Computed values

We ran DFT (r2SCAN) on nickel monosilicide (Pmmn) and found that its lattice parameter along the a axis is 2.948 angstrom, its unit-cell parameter b is 3.284 angstrom, its unit-cell parameter c is 4.671 angstrom, its volumetric mass density is 6.374 g/cm³, its average nearest-neighbor distance is 2.335 angstrom and its minimum first-shell distance around Si is 2.335 angstrom. When it is measured, a = 3.021 Å (synchrotron powder XRD, on the paper's own axes). When NiSi (B31 (MnP type), Pnma) is measured, the density is 5.86 g/cm³.

When titanium aluminide (R-3m) is calculated with DFT (PBE), the lattice parameter along the a axis is 2.881 angstrom, the unit-cell parameter c is 14.00 angstrom, the volumetric mass density is 3.703 g/cm³ and the average nearest-neighbor distance is 2.866 angstrom. In experiments on TiAl (γ, L1_0, P4/mmm), the density is 3.837 g/cm³.

We ran DFT (PBE) on W2IrAg (Pmm2) (at p = 12 GPa) and found that its lattice parameter along the a axis is 2.747 angstrom, its unit-cell parameter b is 4.478 angstrom, its unit-cell parameter c is 4.892 angstrom, its volumetric mass density is 18.43 g/cm³, its average nearest-neighbor distance is 2.746 angstrom and its minimum first-shell distance around Ir is 2.746 angstrom.

When BaPbTi2O6 (Pmm2) is calculated with DFT (PBEsol), the lattice parameter along the a axis is 3.932 angstrom, the unit-cell parameter b is 7.850 angstrom, the unit-cell parameter c is 4.100 angstrom, the volumetric mass density is 7.035 g/cm³, the average nearest-neighbor distance is 2.043 angstrom and the minimum first-shell distance around Ba is 2.760 angstrom.

We ran DFT (PBEsol) on AlGa2N3 (Cc) (uniaxially strained by -0.5% along [100]) and found that its lattice parameter along the a axis is 5.431 angstrom, its unit-cell parameter b is 9.469 angstrom, its unit-cell parameter c is 5.454 angstrom, its volumetric mass density is 5.228 g/cm³, its average nearest-neighbor distance is 1.907 angstrom and its minimum first-shell distance around Ga is 1.942 angstrom.

We ran DFT (PBE) on TaWN2 (P3m1) (-0.8% biaxial strain in the (0001) plane) and found that its lattice parameter along the a axis is 3.028 angstrom, its unit-cell parameter c is 12.55 angstrom, its volumetric mass density is 13.09 g/cm³, its average nearest-neighbor distance is 1.982 angstrom, its minimum first-shell distance around W is 1.963 angstrom and its d_max from W to its first coordination shell is 2.103 angstrom.

We ran DFT (r2SCAN) on La2ScAlO6 (C2/m) (+1.5% equibiaxial strain in (100)) and found that its lattice parameter along the a axis is 9.572 angstrom, its unit-cell parameter b is 5.611 angstrom, its unit-cell parameter c is 5.662 angstrom, its volumetric mass density is 6.014 g/cm³, its average nearest-neighbor distance is 2.037 angstrom and its minimum first-shell distance around La is 2.407 angstrom.

When CdMnS2 (Cm) (uniaxially strained by +0.8% along [100]) is calculated with DFT (PBEsol), the lattice parameter along the a axis is 7.007 angstrom, the unit-cell parameter b is 12.01 angstrom, the unit-cell parameter c is 6.530 angstrom, the volumetric mass density is 4.198 g/cm³, the average nearest-neighbor distance is 2.420 angstrom and the minimum first-shell distance around Cd is 2.524 angstrom.

We ran DFT (PBEsol) on InGa5N6 (Cm) (uniaxially strained by +2% along [100]) and found that its lattice parameter along the a axis is 12.20 angstrom, its unit-cell parameter b is 3.221 angstrom, its unit-cell parameter c is 7.669 angstrom, its volumetric mass density is 6.259 g/cm³, its average nearest-neighbor distance is 1.964 angstrom and its minimum first-shell distance around Ga is 1.930 angstrom.

We ran DFT (PBE) on PtPdSi2 (Pmc2_1) and found that its lattice parameter along the a axis is 3.557 angstrom, its unit-cell parameter b is 6.085 angstrom, its unit-cell parameter c is 5.624 angstrom, its volumetric mass density is 9.757 g/cm³, its average nearest-neighbor distance is 2.447 angstrom and its minimum first-shell distance around Si is 2.428 angstrom.

When Ba2NiSn2O7 (P1) is calculated with PBE+U, the lattice parameter along the a axis is 5.870 angstrom, the unit-cell parameter b is 8.656 angstrom and the unit-cell parameter c is 8.813 angstrom.

When scandium tantalate (Pc) is calculated with DFT (PBEsol), the lattice parameter along the a axis is 5.011 angstrom, the unit-cell parameter b is 5.074 angstrom, the unit-cell parameter c is 5.141 angstrom, the volumetric mass density is 7.464 g/cm³, the average nearest-neighbor distance is 1.998 angstrom and the β angle of the conventional unit cell is 99.28 deg.